Computed values

## arsenopyrite-type iridium pernitride
hybrid DFT (HSE06) results
calculated band gap: 1.18 eV

## Sn2GeSi [Pmm2], pressure: 1 GPa
mBEEF results
electronic DOS in a window of about ±0.2 eV centered on the Fermi energy: 0.025 states/eV per atom

## RbAuS2 [Pmmm]
DFT (PBEsol) results
calculated direct gap Eg,dir: 0.995 eV

## Ti2PdTe3Se3 [R3]
optB88-vdW results
atomic volume: 25.8 Å³ per atom

## AgCuBi [C2/m]
DFT (PBEsol) results
electronic DOS in a window of about ±0.2 eV centered on the Fermi energy: 0.407 states/eV per atom
modulus of rigidity (Hill average): 17.51 GPa
polycrystalline Young's modulus (Hill): 48.06 GPa
Hill-averaged Poisson ratio: 0.373
longitudinal wave speed cL in a polycrystal: 2.878 km s⁻¹
polycrystalline shear wave velocity: 1.296 km s⁻¹

## BiSb3S4Te2 [Cm], uniaxial [010] strain of +2%
r²SCAN+D3(BJ) results
softest optical mode frequency at q = 0 (negative if unstable): -49.53 cm^-1

## In5P2AsBi2 [R3m], same cell size and shape as In5P2AsSb2
DFT (r2SCAN) results
remark: without LO-TO splitting
maximum zone-center phonon frequency (no LO-TO splitting): 324 cm^-1

## CdHg3ZnS5 [R3m], pressure: 1.5 GPa
BEEF-vdW results
remark: doubtful: the gap is so narrow that the bands may be crossed or inverted
calculated band gap: 0.09 eV

## Hf5Ga2C3 [R-3m], pressure: 12 GPa
DFT (PBEsol) results
remark: without LO-TO splitting
maximum zone-center phonon frequency (no LO-TO splitting): 667 cm^-1

## In5NSb4 [I-4]
DFT (r2SCAN) results
E_form: -0.12 eV/atom

## RhSn2 [I4/mcm], +1% biaxial strain in the (110) plane
DFT (r2SCAN) results
atomic volume: 19.9 Å³ per atom
observed: unstrained RhSn2 (I4/mcm): volume = 19.37 Å³/atom (diffraction)

## InGaAsSb [P2_1/m]
DFT (r2SCAN) results
E_form: -0.02 eV/atom

## Hf3VAl2C2 [P3m1]
OFR2 results
remark: doubtful: the average over energy may be far from the value at the Fermi level itself, and can even change the other way
electronic DOS in a window of about ±0.2 eV centered on the Fermi energy: 0.444 states/eV per atom

## LaSc2InN [P4/mmm]
DFT (PBEsol) results
atomic volume: 20.5 Å³ per atom

## Ru2GeSi [Fm-3m]
DFT (PBEsol) results
electronic DOS in a window of about ±0.2 eV centered on the Fermi energy: 0.177 states/eV per atom
⟨vF⟩: 8.563 10⁵ m/s
modulus of rigidity (Hill average): 102.0 GPa
polycrystalline Young's modulus (Hill): 270.5 GPa
elastic stiffness constant C11: 485.7 GPa
elastic stiffness constant C12: 143.8 GPa

## TiNbCN [I-4m2]
DFT (PBEsol) results
electronic DOS in a window of about ±0.2 eV centered on the Fermi energy: 0.362 states/eV per atom
modulus of rigidity (Hill average): 207.4 GPa
polycrystalline Young's modulus (Hill): 508.1 GPa
elastic stiffness constant C11: 682.7 GPa
elastic stiffness constant C12: 124.0 GPa
elastic stiffness constant C13: 121.8 GPa
observed: TiNbCN (alloy, Fm-3m): Young's modulus = 460 GPa (sound velocity)